Computed values

Ra2CdO3 in Pnma | HSE06 | computed minimum vertical gap between the valence and conduction bands 3.09 eV | computed SOC-corrected band gap 2.57 eV
MgMnV2O8 in C2/m | r2SCAN+U | computed minimum vertical gap between the valence and conduction bands 2.27 eV
Ca3SnS4 in Pm-3m | r2SCAN | computed minimum vertical gap between the valence and conduction bands 0.19 eV
ordered Ge0.125Si0.875 in I-42m | HSE06 | computed minimum vertical gap between the valence and conduction bands 1.23 eV | computed SOC-corrected band gap 1.02 eV
Bi2InTaO7 in Imma | HSE06 | computed minimum vertical gap between the valence and conduction bands 3.25 eV | computed SOC-corrected band gap 2.84 eV | density 9.10 g cm⁻³ | energy relative to competing phases 62 meV per atom [observed: Bi2InTaO7 (Fd-3m): band gap = 2.81 eV]
Na3SrTaO5 in P-1 | HSE06 | computed minimum vertical gap between the valence and conduction bands 5.70 eV
Si3S5 in P-1 | HSE06 | computed minimum vertical gap between the valence and conduction bands 2.97 eV
InGaTeSe in P63mc | HSE06 | computed minimum vertical gap between the valence and conduction bands 1.15 eV | computed SOC-corrected band gap 1.09 eV
LaLu(CN2)3 in R3c | HSE06 | computed minimum vertical gap between the valence and conduction bands 5.26 eV
PtTiS4 in P3m1 | HSE06 | computed minimum vertical gap between the valence and conduction bands 1.26 eV | computed SOC-corrected band gap 0.97 eV
TlIn5GaO9F3 in P1 | HSE06 | computed minimum vertical gap between the valence and conduction bands 2.57 eV | computed SOC-corrected band gap 2.55 eV
LiNbFeSi in F-43m | r2SCAN | computed minimum vertical gap between the valence and conduction bands 1.40 eV
vanadium(III) bromide in Fddd | r2SCAN+rVV10 | computed minimum vertical gap between the valence and conduction bands 0.70 eV
AcCuSe2 in P2_1/c | HSE06 | computed minimum vertical gap between the valence and conduction bands 1.77 eV | computed SOC-corrected band gap 1.68 eV
Ba11Bi4Te5 in Cc | HSE06 | computed minimum vertical gap between the valence and conduction bands 1.59 eV
Sc2WO6 in Pbcn | HSE06 | computed minimum vertical gap between the valence and conduction bands 4.40 eV | computed SOC-corrected band gap 4.34 eV
Mg2Sc2O5 in Pbam | HSE06 | computed minimum vertical gap between the valence and conduction bands 3.75 eV
VSbO5 in Pnma | r2SCAN+U | computed minimum vertical gap between the valence and conduction bands 2.56 eV
CaSn2Te3 in I4/mmm | HSE06 | computed minimum vertical gap between the valence and conduction bands 0.74 eV | computed SOC-corrected band gap 0.57 eV
TbLu3Br6 in P2/m | HSE06 (remark: 4f levels left out) | computed minimum vertical gap between the valence and conduction bands 1.33 eV
tetragonal barium molybdate | HSE06 | computed minimum vertical gap between the valence and conduction bands 5.59 eV | computed SOC-corrected band gap 5.58 eV [observed: optical gap = 4.43 eV (at an unstated temperature, by optical absorption, on a single crystal), optical gap = 4.5 eV (scheelite, powder, ball-milled 5 h at 500 rpm, crystallite size 24 nm, UV-Vis absorption)]
KAg2PS4 in I-42m | HSE06 | computed minimum vertical gap between the valence and conduction bands 3.06 eV | computed SOC-corrected band gap 2.39 eV | density 3.70 g cm⁻³ | energy relative to competing phases -19 meV per atom [observed: band gap = 2.92 eV (powder, optical absorption edge)]
SrTaSbO6 in P312 | HSE06 | computed minimum vertical gap between the valence and conduction bands 4.90 eV | computed SOC-corrected band gap 4.78 eV | density 6.17 g cm⁻³ | energy relative to competing phases 45 meV per atom
Li3SiS in R-3m | r2SCANh | computed minimum vertical gap between the valence and conduction bands 2.52 eV | density 1.68 g cm⁻³ | energy relative to competing phases 30 meV per atom
CdCON2H4Cl2 in P-1 | HSE06 | computed minimum vertical gap between the valence and conduction bands 5.37 eV | computed SOC-corrected band gap 5.26 eV
CsY2CuTe2Se2 in P3m1 | HSE06 | computed minimum vertical gap between the valence and conduction bands 1.48 eV | computed SOC-corrected band gap 0.91 eV
gallium antimonate in P2_1/c | HSE06 | computed minimum vertical gap between the valence and conduction bands 3.16 eV
arsenopyrite-type iridium pernitride | HSE06 | computed minimum vertical gap between the valence and conduction bands 1.77 eV | computed SOC-corrected band gap 1.13 eV
AlV3Mo6S18 in P6_3/mmc | HSE06 | computed minimum vertical gap between the valence and conduction bands 0.89 eV
CuZnAl2GeSi2BN8 in P2 | HSE06 | computed minimum vertical gap between the valence and conduction bands 3.89 eV | computed SOC-corrected band gap 3.63 eV | density 4.69 g cm⁻³ | energy relative to competing phases 114 meV per atom
CsZr2(AsO4)3 in R-3c | HSE06 | computed minimum vertical gap between the valence and conduction bands 6.66 eV | computed SOC-corrected band gap 6.66 eV
Mg3As2 in I-42d | HSE06 | computed minimum vertical gap between the valence and conduction bands 1.99 eV [observed: Mg3As2 (cubic, Ia-3): band gap = 2.6 eV]